NbAsS (Immm, No. 71) (+1.5% [001] uniaxial strain) was studied in HSE, where its calculated electronic band gap equals 0.0 eV. magnesium cadmium mercury telluride (Mg2CdHg2Te5) (R3m, No. 160) was studied in HSE, where its calculated electronic band gap equals 0.9 eV. Ca2N2S (C2/c, No. 15) was studied in HSE (remark: doubtful), where its calculated electronic band gap equals 0.2 eV. Within TASK, monoclinic Ba2BiSbO6 (uniaxial [100] strain of +3%, laterally clamped) is found to have a calculated electronic band gap of 2.6 eV. KCl2 (I4/mmm) was studied in HSE, where its calculated electronic band gap equals 3.7 eV. WPt2Ni (I4/mmm) was studied in HISS, where its calculated electronic band gap equals 0.0 eV. Hf3PtS3Se5 (P3m1) (+2% biaxial strain in the (0001) plane) was studied in HISS+SOC, where its calculated electronic band gap equals 1.1 eV. Within B3PW91, TaRuAs (F-43m) (-1.5% biaxial strain in the (111) plane) is found to have a calculated electronic band gap of 1.7 eV. SrTeSO6 (R3, No. 146) was studied in HSE06+D3, where its calculated electronic band gap equals 4.3 eV. Within PBEsol+DMFT, strontium yttrium iron oxide (Sr2YFeO6) (Fm-3m, No. 225) (remark: not the ground state) is found to have a calculated electronic band gap of 1.7 eV. Within GGA-PBEsol, CuAu-I Ga0.5Al0.5As ((100) biaxial strain, ε_∥ = -2.25%, ε_⊥ = 0) is found to have a calculated electronic band gap of 1.0 eV. ordered Cd0.2Hg0.8S (I-4, No. 82) was studied in TASK, where its calculated electronic band gap equals 0.9 eV. Within GGA-PBEsol, Al3B2As5 (R3m) (+1.2% biaxial strain in the (10-10) plane) is found to have a calculated electronic band gap of 0.4 eV. W2GaC (R3m) (on the lattice of V2GaC) was studied in r²SCAN, where its calculated electronic band gap equals 0.0 eV. Within LDA, ordered Si0.5Ge0.3Sn0.2 (R3m, No. 160) (at 4 GPa) is found to have a calculated electronic band gap of 0.0 eV. CdInAlTe4 (I-4) was studied in DD-RSH-CAM, where its calculated electronic band gap equals 2.2 eV. lithium oxide (LiO) (P42/mnm, No. 136) was studied in HSE, where its calculated electronic band gap equals 5.5 eV. Experimentally, LiO (P63/mmc) has an optical gap of 3.0 eV (powder, 295 K, UV/Vis diffuse reflectance). hafnium tin sulfide (HfSnS4) (P-3m1, No. 164) was studied in DD-RSH-CAM, where its calculated electronic band gap equals 2.2 eV. mercury gallium iodide (HgGaI4) (P-1, No. 2) was studied in rVV10, where its calculated electronic band gap equals 1.5 eV. magnesium copper indium sulfide (MgCu2In2S5) (Cm, No. 8) was studied in HSE03, where its calculated electronic band gap equals 1.1 eV. molybdenum cobalt boride (MoCo2B4) (Immm, No. 71) was studied in LDA, where its calculated electronic band gap equals 0.0 eV. TiCuB (P-3m1) (on the lattice of TiAuB) was studied in HISS, where its calculated electronic band gap equals 0.0 eV. HfZr2Ni (P4/mmm) (on the lattice of HfZr2Pd) was studied in HSE, where its calculated electronic band gap equals 0.0 eV. Within PBEsol+SOC, calcium iron cobalt silicide (Ca2Fe3CoSi4) (C222, No. 21) is found to have a calculated electronic band gap of 0.0 eV. Within LDA, Al3PAs2 (P3m1, No. 156) (at 3 GPa) is found to have a calculated electronic band gap of 1.2 eV. Within WC, intermetallic Pd2NiGa (P4/mmm, No. 123) is found to have a calculated electronic band gap of 0.0 eV. Within r²SCAN+D3(BJ), SO3 (P21/c, No. 14) ((010) biaxial strain, ε = +3%) is found to have a calculated electronic band gap of 6.2 eV. Within HSEsol, Y2FeZnC (P4/mmm) is found to have a calculated electronic band gap of 0.0 eV. K3La2YTe6 (C2/m) was studied in GGA-PBEsol, where its calculated electronic band gap equals 1.4 eV. intermetallic MoCu2Au2 (P-3m1, No. 164) was studied in HSE, where its calculated electronic band gap equals 0.0 eV. intermetallic TaCu3 (P4/mmm, No. 123) was studied in LDA, where its calculated electronic band gap equals 0.0 eV. Within GGA-PBEsol, MgSiO3 (Cmcm) (on the lattice of MgGeO3) is found to have a calculated electronic band gap of 3.6 eV. As measured, unstrained MgSiO3 (enstatite, Pbca) has a band gap of 8.8 eV (300 K, normal-incidence specular reflectance).